Computed values

TPSS run on ZrAuCuIn [F-43m] finished: DOS within ~0.2 eV of E_F = 0.374 states/eV per atom
SCAN+rVV10 run on ScPt5Sb [P4/mmm], at 1.5 GPa finished: DOS within ~0.2 eV of E_F = 0.183 states/eV per atom
r²SCAN run on TiSnN2H2 [P4mm] finished: DOS within ~0.2 eV of E_F = 0.222 states/eV per atom
r²SCAN run on LaRh2O6 [P-31m], +2.4% biaxial strain in the (10-10) plane finished: DOS within ~0.2 eV of E_F = 0.281 states/eV per atom, near-E_F spin polarization = -86.08 %, largest atomic spin magnetic moment = 0.815 Bohr magnetons, strain energy = 7.954 meV atom⁻¹, average in-plane normal stress (+ tensile, − compressive) = 4.212 GPa
GGA-PBEsol run on Ni2AgIn2 [P3m1] finished: DOS within ~0.2 eV of E_F = 0.572 states/eV per atom, G_VRH = 37.62 GPa, Young's modulus E in the Hill approximation = 101.9 GPa, elastic stiffness constant C11 = 170.1 GPa, elastic stiffness constant C12 = 105.3 GPa, elastic stiffness constant C13 = 70.93 GPa
HISS+SOC run on Sc2TaC2 [C2/c], -3% biaxial strain in the (001) plane finished: DOS within ~0.2 eV of E_F = 0.227 states/eV per atom, strain energy = 32.08 meV atom⁻¹, average in-plane normal stress (+ tensile, − compressive) = -12.58 GPa
EV93 run on MnIr2Al [P4/mmm] finished: DOS within ~0.2 eV of E_F = 0.442 states/eV per atom, Fermi-surface average of v_F = 2.899 10⁵ m/s, near-E_F spin polarization = 98.76 %, largest atomic spin magnetic moment = 3.429 Bohr magnetons
r²SCAN run on Co2NiCu4 [P1] finished: DOS within ~0.2 eV of E_F = 0.604 states/eV per atom, near-E_F spin polarization = -51.87 %, largest atomic spin magnetic moment = 1.897 Bohr magnetons
optB88-vdW run on Sn2ZnSb2 [P3m1] finished: DOS within ~0.2 eV of E_F = 0.414 states/eV per atom
TM run on SrMgAg2In2 [P-3m1], +1% biaxial strain in the (0001) plane finished: DOS within ~0.2 eV of E_F = 0.440 states/eV per atom, average in-plane normal stress (+ tensile, − compressive) = 1.202 GPa
r2SCAN+D3(BJ) run on KMnAs [P4/nmm] (remark: not the ground state) finished: DOS within ~0.2 eV of E_F = 0.616 states/eV per atom, near-E_F spin polarization = -3.86 %, largest atomic spin magnetic moment = 2.582 Bohr magnetons [expt.: ordered moment 4.03 μB (powder, for Mn, 14 K, neutron diffraction)]
HISS run on LiY2Cu2 [P4/mbm], at 8 GPa (remark: doubtful) finished: DOS within ~0.2 eV of E_F = 0.631 states/eV per atom
rMS-RPBEl run on Fe2Pt3Ni2 [Cm], -3% biaxial strain in the (010) plane, other dimensions held finished: DOS within ~0.2 eV of E_F = 0.835 states/eV per atom, near-E_F spin polarization = -42.78 %, largest atomic spin magnetic moment = 2.962 Bohr magnetons
r²SCAN run on WTiSi2 [Pmn2_1], -2.4% biaxial strain in the (010) plane finished: DOS within ~0.2 eV of E_F = 0.537 states/eV per atom, strain energy = 18.63 meV atom⁻¹, average in-plane normal stress (+ tensile, − compressive) = -8.406 GPa
GGA-PBEsol run on RhCuAl3 [I4mm] finished: DOS within ~0.2 eV of E_F = 0.386 states/eV per atom
r²SCAN run on Ir4CuPd3 [Fmm2] finished: DOS within ~0.2 eV of E_F = 1.167 states/eV per atom
LAK run on Ba2LuWO6 [P4/mmm], +2% uniaxial strain along [100] finished: DOS within ~0.2 eV of E_F = 0.140 states/eV per atom
BEEF-vdW run on Zr5W4 [I4/mmm] finished: DOS within ~0.2 eV of E_F = 1.150 states/eV per atom
M11-L run on Sc5Sb4Se [I4/m], -0.75% uniaxial strain along [100] finished: DOS within ~0.2 eV of E_F = 0.344 states/eV per atom
SOGGA run on FePtPdCo [I-4m2] finished: DOS within ~0.2 eV of E_F = 0.718 states/eV per atom, Fermi-surface average of v_F = 3.529 10⁵ m/s, near-E_F spin polarization = -50.34 %, largest atomic spin magnetic moment = 2.964 Bohr magnetons
r²SCAN run on Sb2InSn [P4/mmm], -2% biaxial strain in the (001) plane (remark: doubtful: the k-mesh, or the interpolation on it, may be too coarse) finished: DOS within ~0.2 eV of E_F = 0.460 states/eV per atom, Fermi-surface average of v_F = 9.358 10⁵ m/s
vdW-DF3-opt1 run on Hf3Sn [Cmcm] finished: DOS within ~0.2 eV of E_F = 0.734 states/eV per atom
GGA-PBEsol run on VMnGaC [P-6m2] finished: DOS within ~0.2 eV of E_F = 0.776 states/eV per atom, near-E_F spin polarization = 11.79 %, largest atomic spin magnetic moment = 1.161 Bohr magnetons
SOGGA run on Sr2IrO4 [I4/mmm], at 15 GPa finished: DOS within ~0.2 eV of E_F = 0.450 states/eV per atom
r2SCAN+D3(BJ) run on TiPtSe2Te2 [P3m1], -3% uniaxial strain along [1-100] finished: DOS within ~0.2 eV of E_F = 0.255 states/eV per atom, strain energy = 6.505 meV atom⁻¹, uniaxial stress σ (positive in tension) = -2.768 GPa
GGA-PBEsol run on Sc4S3 [Cmmm], -1.5% biaxial strain in the (001) plane finished: DOS within ~0.2 eV of E_F = 0.453 states/eV per atom, strain energy = 5.132 meV atom⁻¹, average in-plane normal stress (+ tensile, − compressive) = -2.835 GPa
GAM run on HfMo5 [Cmmm] finished: DOS within ~0.2 eV of E_F = 0.477 states/eV per atom
r²SCAN run on Nb2MoO6 [P-31m] finished: DOS within ~0.2 eV of E_F = 0.703 states/eV per atom
PBEsol+SOC run on VPt2S6 [P-3m1] finished: DOS within ~0.2 eV of E_F = 0.270 states/eV per atom, largest atomic spin magnetic moment = 1.179 Bohr magnetons, largest single-atom μ_orb (magnitude) = 0.021 Bohr magnetons
GGA-PBEsol run on Hg3Sn2Se5 [I4/mmm] finished: DOS within ~0.2 eV of E_F = 0.283 states/eV per atom
BEEF-vdW run on Ni2Ag2In5Bi [P3m1], +3% biaxial strain in the (0001) plane finished: DOS within ~0.2 eV of E_F = 0.462 states/eV per atom
WC run on Ba4Ni [Fdd2], +1% biaxial strain in the (001) plane finished: DOS within ~0.2 eV of E_F = 0.756 states/eV per atom